Simulation summary

Within DFT (PBE), rhombohedral titanium molybdenum nitride Ti4MoN5 [R-3m, #166] ((0001) in-plane biaxial strain of +2%) (remark: doubtful) is found to have an E_strain of 11.79 meV atom⁻¹.
rhombohedral ordered Cs2Sn0.5Ge0.5Br6 [R-3m, #166] (applied [1-100]–[0001] shear of +1.12%) was studied in DFT (PBEsol), where its avg. NN distance rNN equals 2.828 Å, its shortest bond length from Ge to its first coordination sphere equals 2.494 Å and its longest Ge–neighbour distance in the first coordination sphere equals 2.497 Å.
A 2D sheet of ordered Hf0.5Zr0.5S2 (biaxial strain ε∥ = +1%) was studied in DFT (PBEsol), where its electron affinity equals 5.26 eV.
Within optB86b-vdW, orthorhombic ordered Zr0.5Ti0.5Ge [Pmma, #51] (applied [010]–[001] shear of +3%) is found to have a theoretical band-gap energy of 0.00 eV.
Within PBE+SOC, AuAg [Pm-3m] is found to have a theoretical band-gap energy of 0.00 eV.
Within MACE-MPA-0 (machine-learned potential), rhombohedral ordered Zr0.5Ti0.5N [R-3m, #166] is found to have an atomic volume of 10.9 A^3/atom.
cubic lead germanide Pb2Ge [Fm-3m, #225] was studied in DFT-LDA, where its theoretical band-gap energy equals 0.00 eV.
Within DFT (PBE), orthorhombic ordered Ba0.5Sr0.5Ga2 [Pmmm, #47] (in the BaCaGa4 lattice) (remark: without LO-TO splitting) is found to have a maximum zone-center phonon frequency (no LO-TO splitting) of 218 cm-1.
Within PBE0@PBE, β-AlGaO3 (-3% axial strain in the [010] direction) is found to have a theoretical band-gap energy of 5.74 eV. When AlGaO3 (alloy, R-3c) is measured, the band gap is 6.45 eV (film, XPS energy-loss onset).
Within DFT (PBEsol), Li3NbS4 [P-43m] (+0.75% biaxial strain in the (001) plane) is found to have an E_strain of 0.152 meV atom⁻¹ and a direction-averaged in-plane stress σip (positive for tension) of 0.238 GPa.
Within PET-MAD-S 1.6 (machine-learned potential), Cs2TiWCl6 [P-3m1] is found to have a formation energy per atom of -1.53 eV atom⁻¹.
orthorhombic zirconium vanadium ruthenium silicide Zr2VRu3Si3 [Amm2, #38] (applied [100]–[010] shear of +3.6%) was studied in DFT (PBE), where its electronic DOS in a window of about ±0.2 eV centered on the Fermi energy equals 0.623 states/eV per atom, its spin polarization P close to the Fermi level equals 21.62 %, its E_strain equals 7.502 meV atom⁻¹ and its τ_shear equals 4.366 GPa.